Simulation summary

At the r2SCAN level, CuPt-type In0.5Ga0.5As shows an elastic constant C44 of 31.86 GPa, a Poisson's ratio (Hill average) of 0.263, a Vickers hardness (empirical estimate) of 5.313 GPa, a longitudinal speed of sound in a polycrystal of 4.493 km/s, a transverse speed of sound in a polycrystal of 2.549 km/s and an elastic Debye temperature of 286.2 K.
In the lab, Cu (Fm-3m) shows a C44 of 75.4 GPa (fcc), a Poisson's ratio of 0.34 (fcc, 298 K), a longitudinal speed of sound of 4600 m/s (293 K), a transverse speed of sound of 2270 m/s (298 K, rolled) and a Debye temperature of 347 K (compiled low-temperature limit). At the PBEsol level, fcc Cu shows an elastic constant C44 of 91.67 GPa, a Poisson's ratio (Hill average) of 0.341, a longitudinal speed of sound in a polycrystal of 5.109 km/s, a transverse speed of sound in a polycrystal of 2.511 km/s and an elastic Debye temperature of 373.5 K.
At the PET-MAD-S 1.6 (machine-learned potential) level, In4NPAs2 in R3m, rhombohedral shows an elastic constant C44 of 25.31 GPa.
At the PET-MAD-S 1.6 (machine-learned potential) level, the niobium molybdenum nitride NbMoN2 in P-3m1, trigonal shows an elastic constant C44 of 263.8 GPa, a Poisson's ratio (Hill average) of 0.234, a longitudinal speed of sound in a polycrystal of 8.037 km/s, a transverse speed of sound in a polycrystal of 4.735 km/s and an elastic Debye temperature of 715.2 K.
According to PET-OMAD-S (machine-learned potential), ordered AlP0.6As0.4 in I-4m2, tetragonal has an elastic constant C44 of 52.10 GPa, a Poisson's ratio (Hill average) of 0.279, a Vickers hardness (empirical estimate) of 6.019 GPa, a longitudinal speed of sound in a polycrystal of 6.658 km/s, a transverse speed of sound in a polycrystal of 3.688 km/s and an elastic Debye temperature of 440.6 K.
According to PBEsol+D3(BJ), kesterite Cu2HgSnSe4 has an elastic constant C44 of 24.14 GPa, a Poisson's ratio (Hill average) of 0.380, a longitudinal speed of sound in a polycrystal of 3.632 km/s, a transverse speed of sound in a polycrystal of 1.599 km/s and an elastic Debye temperature of 185.7 K.
In the lab, CdO (cubic, Fm-3m) shows a Debye temperature of 415 K. According to PBEsol, wurtzite CdO in P63mc, hexagonal has an elastic constant C44 of 17.89 GPa, a Poisson's ratio (Hill average) of 0.425, a longitudinal speed of sound in a polycrystal of 4.357 km/s, a transverse speed of sound in a polycrystal of 1.576 km/s and an elastic Debye temperature of 210.2 K.
At the PET-MAD-S 1.6 (machine-learned potential) level, ordered Ga0.5Al0.5As0.5Sb0.5 in R3m, rhombohedral shows an elastic constant C44 of 30.27 GPa.
At the PET-MAD-S 1.6 (machine-learned potential) level, ordered Mg0.4Cd0.4Hg0.2Te in R3m, rhombohedral shows an elastic constant C44 of 8.88 GPa.
As measured, Au (Fm-3m) has a C44 of 42 GPa (fcc), a Poisson's ratio of 0.42 (hard drawn), a longitudinal speed of sound of 3.24 km/s (polycrystal, 295 K), a transverse speed of sound of 1.2 km/s (approximate) and a Debye temperature of 175 K (resistivity, electrical conductivity). According to PBEsol, Au in Fm-3m has an elastic constant C44 of 35.68 GPa, a Poisson's ratio (Hill average) of 0.434, a longitudinal speed of sound in a polycrystal of 3.288 km/s, a transverse speed of sound in a polycrystal of 1.121 km/s and an elastic Debye temperature of 147.7 K.
At the MACE-MPA-0 (machine-learned potential) level, the indium lithium oxide InLiO in P4/mmm, tetragonal shows an elastic constant C44 of 28.69 GPa, a Poisson's ratio (Hill average) of 0.310, a longitudinal speed of sound in a polycrystal of 4.494 km/s, a transverse speed of sound in a polycrystal of 2.359 km/s and an elastic Debye temperature of 329.2 K.
According to PET-OMAD-S (machine-learned potential), HfNbCN in P4/mmm, tetragonal has an elastic constant C44 of 120.2 GPa, a Poisson's ratio (Hill average) of 0.256, a longitudinal speed of sound in a polycrystal of 6.554 km/s, a transverse speed of sound in a polycrystal of 3.754 km/s and an elastic Debye temperature of 553.4 K.
At the rVV10 level, B2NP in P-6m2, hexagonal shows an elastic constant C44 of 7.10 GPa.
According to PET-OMat-S (machine-learned potential), MgHfHg6 intermetallic in P-6m2, hexagonal has an elastic constant C44 of 13.38 GPa and a Poisson's ratio (Hill average) of 0.449.
At the RPBE level, HgCdSeTe in R3m (remark: doubtful) shows an elastic constant C44 of 10.18 GPa, a Poisson's ratio (Hill average) of 0.354, a longitudinal speed of sound in a polycrystal of 2.903 km/s, a transverse speed of sound in a polycrystal of 1.380 km/s and an elastic Debye temperature of 141.3 K.
At the Stillinger-Weber (force field) level, ordered CdS0.8Te0.2 in R3m, rhombohedral shows an elastic constant C44 of 32.24 GPa, a Poisson's ratio (Hill average) of 0.251, a longitudinal speed of sound in a polycrystal of 4.505 km/s, a transverse speed of sound in a polycrystal of 2.599 km/s and an elastic Debye temperature of 288.3 K.
According to PET-MAD-S 1.6 (machine-learned potential), InBAsBi in R3m, rhombohedral has an elastic constant C44 of 33.41 GPa, a Poisson's ratio (Hill average) of 0.245, a longitudinal speed of sound in a polycrystal of 3.942 km/s, a transverse speed of sound in a polycrystal of 2.290 km/s and an elastic Debye temperature of 260.3 K.
At the MACE-MPA-0 (machine-learned potential) level, HfNbGe2O8 in I-4, tetragonal shows an elastic constant C44 of 73.31 GPa.
At the SevenNet-l3i5 (machine-learned potential) level, the strontium tin fluoride SrSnF4 in R-3m, rhombohedral shows an elastic constant C44 of 28.88 GPa, a Poisson's ratio (Hill average) of 0.326, a longitudinal speed of sound in a polycrystal of 4.710 km/s, a transverse speed of sound in a polycrystal of 2.391 km/s and an elastic Debye temperature of 311.5 K.
According to EAM (force field), PtCoCu2 in R3m has an elastic constant C44 of 40.36 GPa, a Poisson's ratio (Hill average) of 0.358, a longitudinal speed of sound in a polycrystal of 3.990 km/s, a transverse speed of sound in a polycrystal of 1.875 km/s and an elastic Debye temperature of 271.9 K.
According to SevenNet-l3i5 (machine-learned potential), the barium cobalt nickel selenide Ba2CoNiSe4 in P4mm, tetragonal has an elastic constant C44 of 8.79 GPa, a Poisson's ratio (Hill average) of 0.345, a longitudinal speed of sound in a polycrystal of 3.405 km/s, a transverse speed of sound in a polycrystal of 1.657 km/s and an elastic Debye temperature of 190.3 K.
At the PET-MAD-S 1.6 (machine-learned potential) level, the lead mercury fluoride PbHgF3 in R3c, rhombohedral shows an elastic constant C44 of 10.21 GPa.
According to PET-OMat-S (machine-learned potential), TaNbCSi in R3m has an elastic constant C44 of 23.68 GPa, a Poisson's ratio (Hill average) of 0.402, a longitudinal speed of sound in a polycrystal of 5.100 km/s, a transverse speed of sound in a polycrystal of 2.062 km/s and an elastic Debye temperature of 286.6 K.
According to optB88-vdW, MoRu2Al in Fm-3m (on the lattice of NbRu2Al) has an elastic constant C44 of 86.99 GPa, a Poisson's ratio (Hill average) of 0.368, a longitudinal speed of sound in a polycrystal of 5.642 km/s, a transverse speed of sound in a polycrystal of 2.579 km/s and an elastic Debye temperature of 352.6 K.